Calculated properties

La2Ag4ZnIn3 (No. 38) by DFT (PBEsol) → cell volume per atom 22.9 A^3/atom
ScIrCoAl (No. 216) by DFT (PBEsol) → cell volume per atom 13.9 A^3/atom
WC-type zirconium monotelluride by hybrid DFT (HSE06) → cell volume per atom 23.7 A^3/atom; vs lab value: volume 23.68 Å³/atom (diffraction)
CaAuCuGe2 (No. 119) by BLYP → cell volume per atom 20.9 A^3/atom
RhCu (No. 99) by DFT (PBEsol) → cell volume per atom 12.6 A^3/atom
NaAg2Cl3 (No. 139) by hybrid DFT (HSE06) → cell volume per atom 22.2 A^3/atom
LaBiO2Se (I4mm) by DFT (LDA) → cell volume per atom 18.4 A^3/atom
B3P2Sb (No. 156) by DFT (r2SCAN) → cell volume per atom 13.7 A^3/atom
Nb3Pt2 (No. 139) by r2SCAN-L → cell volume per atom 16.8 A^3/atom
Ga3AlP2As2 (No. 160), +1% biaxial strain in the (11-20) plane by GFN1-xTB (tight binding) → cell volume per atom 23.0 A^3/atom
2H-niobium diselenide (No. 194) by DFT (LDA) → cell volume per atom 20.8 A^3/atom; vs lab value: volume 21.44 Å³/atom (diffraction)
VCu3 (P4/mmm) by DFT (PBEsol) → cell volume per atom 11.7 A^3/atom
TiNbPd4 (No. 47) by DFT (PBEsol) → cell volume per atom 15.0 A^3/atom
Ag5In (No. 189) by HISS → cell volume per atom 18.3 A^3/atom
ScAgAlSn (No. 47) by DFT (r2SCAN) → cell volume per atom 19.4 A^3/atom
Ag2In2Se3S (No. 5) by hybrid DFT (HSE06) → cell volume per atom 27.3 A^3/atom